C3H9Al3NO14P3 (Cc): calculated and measured properties

Volume: calculated: r²SCAN+rVV10 10.34 Å³/atom | expt.: 10.52 Å³/atom (diffraction)